Simulation summary

Q: What does PBE give for RuNi3Si4 (space group Pm)?
A: The average volume per atom is 12.6 A^3/atom.

Q: What does PBE give for CaAl2 (space group P6/mmm) (P6/mmm before relaxation)?
A: The average volume per atom is 22.8 A^3/atom.
As measured, CaAl2 (Fd-3m) has a volume of 21.49 Å³/atom (diffraction).

Task: estimate the PET-OMat-S (machine-learned potential) result for B1 iron monoxide (-1% biaxial strain parallel to (001)).
Answer: average volume per atom 10.6 A^3/atom
Measurements on unstrained FeO (Fm-3m) find a volume of 10.12 Å³/atom (298 K, diffraction).

Task: estimate the PBEsol result for Mg2AlGa3O8 (space group R-3m).
Answer: average volume per atom 10.2 A^3/atom

Task: estimate the vdW-DF2 result for Sn4AsF4Cl (space group Cm).
Answer: average volume per atom 25.2 A^3/atom

Task: estimate the PBE result for CdZn2S3 (space group P3m1).
Answer: average volume per atom 22.1 A^3/atom

Task: estimate the PET-OMAD-S (machine-learned potential) result for NaSi2N3 (space group Cmc2_1) (-2.4% strain applied along the [010] axis).
Answer: average volume per atom 10.5 A^3/atom
In the lab, unstrained NaSi2N3 (Cmc21) shows a volume of 10.59 Å³/atom (293 K, diffraction).

Task: estimate the PET-MAD-S 1.6 (machine-learned potential) result for LiLa4CuO8 (space group Cmmm).
Answer: average volume per atom 12.9 A^3/atom
Measurements on LiLa4CuO8 (Cmmm) find a volume of 12.96 Å³/atom (diffraction).

Q: What does PET-MAD-S 1.6 (machine-learned potential) give for MgZrRuIn (space group P4mm) (-1.5% uniaxial strain along [110])?
A: The average volume per atom is 19.1 A^3/atom.

Q: What does r2SCAN+rVV10 give for ordered In0.5Al0.5N (space group P3m1) (+1.5% biaxial strain parallel to (0001))?
A: The average volume per atom is 13.1 A^3/atom.

Q: What does PBE give for Co4HfTaGe4 (space group Cmmm)?
A: The average volume per atom is 14.3 A^3/atom.

Task: estimate the PBEsol result for Hf3CN2 (space group P21/m) (-1% biaxial strain in the (001) plane).
Answer: average volume per atom 11.5 A^3/atom

Q: What does PET-OMat-S (machine-learned potential) give for SrZnSeTe (space group R3m)?
A: The average volume per atom is 28.1 A^3/atom.

Task: estimate the SevenNet-0 (machine-learned potential) result for CaV2As2 (space group P-3m1) (+0.75% biaxial strain in the (0001) plane).
Answer: average volume per atom 19.6 A^3/atom

Q: What does PET-MAD-S 1.6 (machine-learned potential) give for RuIrSi4 (space group R-3m) (remark: doubtful: it relaxed to a cell whose proportions differ from the given one's by over 8%)?
A: The average volume per atom is 15.2 A^3/atom.

Task: estimate the MACE-MPA-0 (machine-learned potential) result for RuCo (space group P3m1) (+0.8% strain applied along the [0001] axis).
Answer: average volume per atom 12.7 A^3/atom

Q: What does LDA give for WGeSi (space group Cm)?
A: The average volume per atom is 13.9 A^3/atom.

Task: estimate the PBEsol result for Li2AuBi (space group F-43m) (pressurized to 5 GPa).
Answer: average volume per atom 17.4 A^3/atom
When Li2AuBi (F-43m) at ambient pressure is measured, the volume is 18.38 Å³/atom (diffraction).

Task: estimate the PET-OMat-S+D3(BJ) (machine-learned potential) result for 2H-carborundum (+1% biaxial strain parallel to (0001)).
Answer: average volume per atom 10.5 A^3/atom
In the lab, unstrained SiC (P63mc) shows a volume of 10.34 Å³/atom (diffraction).

Q: What does PET-MAD-S 1.6 (machine-learned potential) give for Cu2AuCl3 (space group P-3m1)?
A: The average volume per atom is 17.7 A^3/atom.

Q: What does MACE-MPA-0 (machine-learned potential) give for HfCo5NiGe6 (space group Cmm2) (pressurized to 5 GPa)?
A: The average volume per atom is 13.0 A^3/atom.

Q: What does rVV10 give for β-MgCl2 (space group P-3m1) (+0.5% biaxial strain in the (0001) plane)?
A: The average volume per atom is 22.5 A^3/atom.
As measured, unstrained MgCl2 (P-3m1) has a volume of 22.68 Å³/atom (diffraction).

Q: What does PBEsol give for Pb2FeNbO6 (space group P4/mmm)?
A: The average volume per atom is 12.4 A^3/atom.

Q: What does PBE give for ZrSi5N8 (space group I-4) (-1.6% strain applied along the [100] axis)?
A: The average volume per atom is 10.7 A^3/atom.

Task: estimate the PBEsol result for RuPt (space group R-3m) (+1% biaxial strain in the (0001) plane).
Answer: average volume per atom 14.3 A^3/atom

Task: estimate the PBE result for MnFe (space group P4/mmm) (-1.5% biaxial strain in the (100) plane) (remark: doubtful).
Answer: average volume per atom 10.3 A^3/atom

Q: What does PBEsol give for Pb2SbVO6 (space group Pmm2)?
A: The average volume per atom is 14.4 A^3/atom.

Q: What does PBE+D3(BJ) give for ordered Ge0.5Si0.5N (space group R3m)?
A: The average volume per atom is 13.2 A^3/atom.

Task: estimate the PBE result for HfAgTeSe (space group R3m) (at 8 GPa).
Answer: average volume per atom 21.9 A^3/atom

Task: estimate the PET-OMat-S (machine-learned potential) result for cubic strontium magnesium tungstate.
Answer: average volume per atom 12.9 A^3/atom

Task: estimate the r2SCAN+D3(BJ) result for ordered WS1.5Se0.5 (space group Pmm2).
Answer: average volume per atom 18.6 A^3/atom

Q: What does PBE give for KLiSe (space group P4/nmm) (+0.8% uniaxial strain along [100])?
A: The average volume per atom is 25.1 A^3/atom.
As measured, unstrained KLiSe (P4/nmm) has a volume of 24.62 Å³/atom (diffraction).